We ran WC on rhombohedral Bi2LiNaO6 (R3, No. 146) and found that its ΔHf is -1.23 eV/atom.

When Zn2SSe (P3m1) is calculated with GGA-PBEsol, the atomic volume is 20.8 Å³/atom.

When monoclinic GeSi2N4 (Pm, No. 6) ((100)-plane biaxial strain: +1.5%, cell clamped out of plane) is calculated with GGA-PBE, the mean nearest-neighbour distance is 1.773 Å, the shortest center-to-vertex distance in the Ge coordination polyhedron is 1.837 Å and the d_max from Ge to its first coordination shell is 1.884 Å.

We ran GGA-PBEsol on nickel and found that its DOS near EF (about ±0.2 eV) is 1.662 states/eV per atom, its ⟨vF⟩ is 2.837 10⁵ m/s, its spin polarization near EF is -79.25 %, its modulus of rigidity (Hill average) is 106.2 GPa, its Young's modulus (Voigt–Reuss–Hill average) is 275.9 GPa and its single-crystal elastic constant C11 is 316.6 GPa. Measurements on Ni (Fm-3m) find a shear modulus of 85.8 GPa, a Young's modulus of 207 GPa and a C11 of 247 GPa (fcc).

When aluminum arsenide is calculated with GGA-PBEsol (remark: without LO-TO splitting), the highest Γ-point phonon frequency is 353 cm^-1. In experiments on it, the highest zone-centre phonon is 363 cm⁻¹ (zinc blende, Raman).

We ran GGA-PBEsol on rhombohedral Ta3Zr2N5 (R-3m, No. 166) (at 20 gigapascals) and found that its unit cell dimension a is 3.086 Å, its c lattice constant is 37.66 Å, its mass per unit volume is 12.76 g/cc, its mean nearest-neighbour distance is 2.162 Å and its ⟨d⟩ from the Ta site to its 6 NNs is 2.151 Å.

When AuPSSe (R3m) (at 3 GPa) is calculated with GGA-PBEsol, the atomic volume is 19.9 Å³/atom.

When monoclinic Zn3Mg5S4Se4 (Cm, No. 8) is calculated with revTPSS, the electron effective mass is 0.20 m0.

When rhombohedral LiPC2O6 (R32, No. 155) is calculated with DFT-LDA, the reciprocal of the direction-averaged inverse hole effective mass is 3.175 m0.

When HfNbV2O8 (P2/m) (+4.5% biaxial strain in the (001) plane) is calculated with DFT-LDA, the d_max from Hf to its first coordination shell is 2.086 Å and the out-of-plane strain normal to (001) is -5.883 %.

When rock-salt chromium nitride (Fm-3m, No. 225) is calculated with GGA-PBE (remark: not the ground state), the total magnetic moment per atom is 1.04 μ_B/atom.

When C (Fd-3m) (+1.8% shear strain between [110] and [001]) is calculated with PBE+D4, the theoretical band gap is 4.10 eV. In the lab, unstrained C (diamond, Fd-3m) shows a band gap of 5.5 eV.